First-principles data

monoclinic Al15Ag2NiTi3 (space group Cm) by DFT (r2SCAN) -> formation enthalpy -0.12 eV atom⁻¹
cubic V2ZrO7 (space group Pa-3), point defect Sb_Zr, 1/4 substitution by hybrid DFT (HSE06) (remark: doubtful: it includes the strain energy of another functional's geometry) -> ΔE_sub 8.19 eV
rhombohedral CaGeO3 (space group R-3) by SevenNet-l3i5+D3(BJ) (machine-learned potential) -> cell volume per atom 11.8 Å^3/atom; vs experiment: CaGeO3 (Pnma): volume = 10.32 Å³/atom (diffraction)
rhombohedral Zn3Cd4Se2Te5 (space group R3m), point defect Va_Cd⁰ (next to 4 Te), 42-atom simulation cell by r2SCAN+rVV10 (remark: doubtful) -> cell spin magnetic moment 0.222 μB, maximum atom-resolved spin moment 0.047 μB
BaIr2BP (space group I4mm), neutral B-on-P antisite, 25-atom cell, from the pure elements by DFT-PBEsol -> defect formation enthalpy ΔH_f 1.08 eV
TiN3Cl3 (space group P-1), O substituting for Cl (site 3 of 3), 8.33% O by r2SCAN+D3(BJ) -> unit cell dimension a 5.669 Å, unit-cell parameter b 6.847 Å, c 7.484 Å, average distance from the impurity site to its closest neighbour 1.799 Å, ΔV/V (per-atom volumes) 1.057 %
orthorhombic Pt5Mn (space group Cmmm) by DFT-PBEsol -> magnetic moment 0.74 μB/atom
CsRbMn2Br6 (space group P-6m2) by hybrid DFT (HSE06) (remark: not the ground state) -> formation enthalpy -1.64 eV atom⁻¹